* Mn2AlSi2 (P-3m1): r²SCAN+rVV10 (remark: not the ground state) volume 13.7 Å³ per atom
* CoCuSn4 (P4/mmm): rMS-RPBEl volume 20.6 Å³ per atom
* Mg<sub>2</sub>BiSbO<sub>6</sub> (R-3): HISS volume 12.3 Å³ per atom
* SnS<sub>2</sub> (tin(IV) sulfide) (Fd-3m), -3.6% uniaxial strain along [001]: CHGNet 0.3.0 (machine-learned potential) volume 24.7 Å³ per atom
* ordered Cd<sub>0.5</sub>Zn<sub>0.5</sub>O (P6<sub>3</sub>/mmc): GGA-PBEsol volume 15.2 Å³ per atom
* CsMgAgSe<sub>2</sub> (Cmme): LDA volume 28.1 Å³ per atom
* ZnCd<sub>2</sub>Se<sub>3</sub> (P3m1), -1% uniaxial strain along [0001]: r²SCAN volume 26.6 Å³ per atom
* Ba4SrTe5 (I4/mmm): rev-vdW-DF2 volume 42.2 Å³ per atom
* SrTaO3 (Imma): r²SCAN volume 13.1 Å³ per atom
* Ba<sub>3</sub>Y<sub>4</sub>O<sub>9</sub> (R3): r²SCAN volume 17.0 Å³ per atom
* zinc-blende Si<sub>0.5</sub>Ge<sub>0.5</sub> (F-43m), +3.6% biaxial strain in the (111) plane: PET-OMAD-S (machine-learned potential) volume 22.4 Å³ per atom
* TlIO<sub>3</sub> (thallous iodate) (R3m): BEEF-vdW volume 20.8 Å³ per atom
* ZrHf2NbN4 (P4/mmm): GGA-PBEsol volume 11.3 Å³ per atom
* ScBiS (P4/nmm): LDA volume 22.6 Å³ per atom
* Si<sub>5</sub>C<sub>3</sub> (Amm2), at 16 GPa: GGA-PBEsol volume 11.1 Å³ per atom
* ordered Y<sub>2</sub>Si<sub>1.5</sub>Ge<sub>0.5</sub>O<sub>7</sub> (Pm): GGA-PBEsol volume 13.0 Å³ per atom
* AgZnCl<sub>3</sub> (Cmc2<sub>1</sub>): HSE06+D3(BJ) volume 23.7 Å³ per atom
* ZrTiMo (P3m1): GGA-PBEsol volume 17.5 Å³ per atom
* MoSi2-type Ti<sub>2</sub>Pd: GGA-PBEsol volume 15.5 Å³ per atom [experiment: volume 16.00 Å³/atom (diffraction)]
* Hf5C2Ge2Sn (R3m): r²SCAN volume 20.5 Å³ per atom
* In<sub>5</sub>Sb<sub>3</sub>Te<sub>3</sub> (Pmm2): HISS volume 35.9 Å³ per atom
* Ga<sub>2</sub>BP<sub>3</sub> (P3m1), -2.4% uniaxial strain along [0001]: GGA-PBEsol volume 16.9 Å³ per atom
* Lu<sub>2</sub>IrNi<sub>3</sub> (R-3m): GGA-PBEsol volume 14.8 Å³ per atom
* Cd<sub>3</sub>Ag (Cmmm): HSE volume 20.4 Å³ per atom
* Zn2Mn2S3Te (Pm): MACE-MPA-0 (machine-learned potential) volume 21.9 Å³ per atom
* WPt<sub>3</sub>Zn<sub>2</sub> (P4/mmm): r²SCAN-L volume 14.9 Å³ per atom
* Ag<sub>8</sub>SF<sub>6</sub> (R-3): r²SCANh+SOC volume 16.0 Å³ per atom
* Mg2GeO4 (Imma), +1% uniaxial strain along [001]: PET-OMat-S (machine-learned potential) volume 10.7 Å³ per atom [experiment: unstrained Mg2GeO4 (Fd-3m): volume 10.01 Å³/atom (diffraction)]
* c-hafnium(IV) nitride: PET-MAD-S 1.6 (machine-learned potential) volume 10.8 Å³ per atom [experiment: volume 10.75 Å³/atom (diffraction)]
* GaSF (R3m), at 6 GPa: CHGNet 0.3.0+D3(BJ) (machine-learned potential) volume 17.2 Å³ per atom
* Bi<sub>3</sub>SbO<sub>8</sub> (P-1): r²SCAN volume 13.7 Å³ per atom
* Cu<sub>3</sub>CdZn<sub>2</sub>Te<sub>6</sub> (P3m1): r²SCAN volume 27.7 Å³ per atom